Lattice constant c: theory against experiment

Mn15Si26 (I-42d). Calculations give 64.44 Å with DFT-PBEsol, 64.32 Å with PBE+D3, 65.02 Å with DFT-PBE, 64.01 Å with DFT (LDA) and 65.37 Å with RPBE. Experiment gives 65.311 Å (diffraction).

EuNiGe3 (I4mm). Calculations give 9.711 Å with DFT-PBEsol. Measurements give 9.891 Å (BaNiSn3 type), 9.88 Å (BaNiSn3-type tetragonal, 300 K, powder XRD), 9.895 Å (powder X-ray diffraction) and 9.887 Å (BaNiSn3 type, polycrystal).

ilmenite-type CoTiO3. Calculations give 13.89 Å with PBE0, 13.81 Å with DFT-PBEsol, 13.12 Å with DFT (LDA), 13.99 Å with rVV10 and 14.12 Å with revPBE. Measurements give 13.918 Å (ilmenite type, 298 K, X-ray diffraction).

Tb2Ni2Sn (P4/mbm). Calculations give 3.678 Å with DFT-PBE and 3.614 Å with DFT-PBEsol. Measurements give 3.717 Å (single crystal, single-crystal X-ray diffraction).

Ge3Bi2Te6 (R-3m). Calculations give 62.77 Å with r2SCAN+rVV10. Experiment gives 62.64 Å (trigonal) and 62.567 Å (trigonal).

Sr2MnO2Cl2 (I4/mmm). Calculations give 15 Å with r2SCAN+rVV10 and 15.13 Å with DFT (r2SCAN). Measurements give 14.994 Å (295 K, synchrotron powder XRD) and 14.938 Å (150 K, neutron powder diffraction).

matlockite-type SrFBr (P4/nmm). Calculations give 7.56 Å with DFT-PBE, 7.288 Å with DFT-PBEsol and 7.383 Å with DFT (r2SCAN). Measurements give 7.337 Å (PbFCl type).

alpha-IrSn4. Calculations give 8.612 Å with DFT (r2SCAN). Measurements give 8.577 Å (single crystal, 300 K, X-ray diffraction).

Mn2Hg5 (P4/mbm). Calculations give 3 Å with DFT (r2SCAN). In the lab it is 2.998 Å and 3 Å (tetragonal).

zircon-type LuAsO4. Calculations give 6.254 Å with hybrid DFT (HSE06), 6.234 Å with DFT (r2SCAN) and 6.249 Å with DFT-PBEsol. In the lab it is 6.23 Å (diffraction).

laitakarite (Bi4Se2S). Calculations give 40.65 Å with r2SCAN+D3(BJ). Measurements give 39.93 Å (laitakarite) and 39.94 Å (least-squares re-refinement of the X-ray powder data of Vorma).

scheelite-type NaIO4. Calculations give 11.72 Å with DFT-PBEsol, 11.36 Å with DFT (LDA), 11.74 Å with r2SCAN+D4, 11.96 Å with PBE0 and 11.98 Å with hybrid DFT (HSE06). Measurements give 11.954 Å (tetragonal).

Gd2CoGa8 (P4/mmm). Calculations give 11.21 Å with PBE+U. Measurements give 11.11 Å (Ho2CoGa8 type) and 11.099 Å (tetragonal Ho2CoGa8 type, powder XRD).

39R-SiC (R3m). Calculations give 98.23 Å with DFT-PBEsol and 98.69 Å with DFT-PBE. Measurements give 82.94 Å (33R, hexagonal axes), 83.1 Å (33R), 98.11 Å (α-SiC XIV, rhombohedral, hexagonal axes) and 82.96 Å (33R).

Sr2Cu3O4Br2 (I4/mmm). Calculations give 13.36 Å with DFT-PBEsol. Measurements give 13.306 Å (diffraction).

KMgBi (P4/nmm). Calculations give 8.349 Å with DFT-PBEsol, 8.398 Å with DFT (r2SCAN), 8.447 Å with hybrid DFT (HSE06) and 8.477 Å with DFT-PBE. Experiment gives 8.377 Å (295 K, powder X-ray diffraction) and 8.382 Å.